Calculations on Mg2CdHgTe4 in #8 with DFT (PBE) yield a calculated min. direct gap of 0.888 eV.

With PET-OMAD-S (machine-learned potential), we obtain for GaIn4As5 in Cm (remark: without LO-TO splitting) a maximum zone-center phonon frequency (no LO-TO splitting) of 238 1/cm. In experiments on In0.8Ga0.2As (alloy, F-43m), the highest zone-centre phonon is 250 cm⁻¹ (far-infrared reflectivity).

Calculations on Cd3ZnS3Se in #156 with PET-MAD-S 1.6 (machine-learned potential) yield a formation energy per atom of -0.82 eV atom⁻¹.

With DFT (PBE), we obtain for HfZrTi3N5 in #44 an electronic density of states near the Fermi level (within about 0.2 eV) of 0.385 states/eV per atom.

With WC, we obtain for antifluorite K2Se in Fm-3m an average volume per atom of 36.3 Å³ per atom. Experiment gives it a volume of 37.69 Å³/atom (diffraction).

Calculations on Au2CoSn in Fm-3m (on the lattice of Au2PdSn) with DFT (PBEsol) yield an average nearest-neighbor distance of 2.832 Å and an average nearest-neighbor distance at the 8-coordinate Co site of 2.832 Å.

Calculations on Ga2Al2P3Sb in #6 with HSE06 hybrid DFT yield a calculated min. direct gap of 1.280 eV.

Calculations on cubic perovskite CaZrO3 (on the lattice of SrZrO3) with PW91 yield an effective mass of electrons of 0.53 m_0.